Simulation summary

compound, space group, system, method, atomic volume [Å3/atom], measured
Ag2TlPO4, I-42m, -, AM05, 15, -
Al5As2BiP2, R3m, -, GFN1-xTB (tight binding), 24, -
As2CuHfSr, I-4m2, -, r2SCAN+rVV10, 22, -
ilmenite-type LiNbO3, R-3, +2% (11-20) biaxial strain, CHGNet 0.3.0 (machine-learned potential), 12, unstrained LiNbO3 (R-3): volume = 11.26 Å³/atom (diffraction)
F3Ge3O4P, P1, -, DFT (r2SCAN), 16, -
BaO3Pd, C2/m, -, DFT (r2SCAN), 15, -
columbite O2Ti, -, -0.5% (001) biaxial strain, Buckingham (force field), 10, "unstrained O2Ti (P42/mnm): volume = 10.39 Å³/atom (300 K, diffraction)"
CrLa2MoO8, C2, +1% strain applied along the [001] axis, DFT-PBEsol, 13, -
CsC, Immm, -, DFT-PBEsol, 33, -
In3LiSc3Si2, P-62m, -, PET-OMAD-S (machine-learned potential), 19, -
Ca4S5Sr, C2/m, -, MACE-MPA-0 (machine-learned potential), 24, -
I2MoO2, C2/c, pressurized to 2 GPa, r2SCAN+rVV10, 23, -
AsF6NiRb, P3, -, PBEsol0, 17, -
Ag2Ca3Si, P4/mmm, -, r2SCAN+SOC, 24, -
Cs2MoO2S2, C2/c, -3.6% (001) biaxial strain, vdW-DF, 29, -
F6Na3Zn, C2/m, -, DFT-PBEsol, 13, -
Al3GaN6Y2, P-6m2, -, MACE-MPA-0 (machine-learned potential), 13, -
NiPt2Sc, Cmmm, -, DFT (r2SCAN), 15, -
ScNbV4, F-43m, -, WC, 15, -
As3Ga2In2P, R3m, +2% (10-10) biaxial strain, Hartree-Fock, 27, -
Ba2TlAlO5, Imma, -, DFT (r2SCAN), 16, -
BCuSe2, C2/m, -, DFT-PBEsol, 18, -
N2S2SeY4, C2/m, -, DFT (r2SCAN), 22, -
HgMg2O3, Pmmm, -, PET-OMAD-S (machine-learned potential), 11, -